Formula	Space group	Method	Remark	V/N [Å³ per atom]	experiment
H4B2O4	P21/c	RPBE	it relaxed far from the starting structure	13.7	volume 8.98 Å³/atom (273 K, diffraction)
CsCl-type CsAu	Pm-3m	r2SCAN	-	39.0	volume 38.71 Å³/atom (diffraction)
AuCu3-type TmIn3	-	revPBE	-	25.4	volume 23.53 Å³/atom (diffraction)
AlB2-type terbium diboride	-	vdW-DF2	-	12.8	volume 12.20 Å³/atom (diffraction)
filled skutterudite EuRu4Sb12	-	revPBE	-	24.8	-
pyrite-type osmium disulfide	No. 205	BLYP	-	16.1	volume 14.79 Å³/atom (diffraction)
orthorhombic Ga1 S9 Sb1 Tb4	No. 41	PBE0	-	22.1	volume 21.94 Å³/atom (293 K, diffraction)
sulvanite copper niobium sulfide	-	vdW-DF3-opt2	-	20.3	volume 20.80 Å³/atom (294 K, diffraction)
Bi2ZnB2O7	Pba2	HSE06	-	12.2	volume 12.13 Å³/atom (293 K, diffraction)
orthorhombic calcium iridate	No. 63	RPBE	-	11.9	volume 11.29 Å³/atom (2 K, diffraction)
B2 MgAg	No. 221	optB86b-vdW	-	18.0	volume 18.16 Å³/atom (diffraction)
monoclinic Ag2 I4 Mo1 O14	No. 15	vdW-DF3-opt2	-	14.3	volume 14.80 Å³/atom (293 K, diffraction)
cubic neodymium hexaboride	No. 221	r2SCAN+rVV10	-	10.0	volume 10.05 Å³/atom (diffraction)
rhombohedral silver orthoperiodate	No. 167	B3LYP	-	14.6	volume 13.63 Å³/atom (diffraction)
bowieite (rhodium sesquisulfide)	-	PBE	-	15.9	volume 15.54 Å³/atom (diffraction)
β-thorium disilicide	-	r2SCAN	-	20.4	volume 20.38 Å³/atom (diffraction)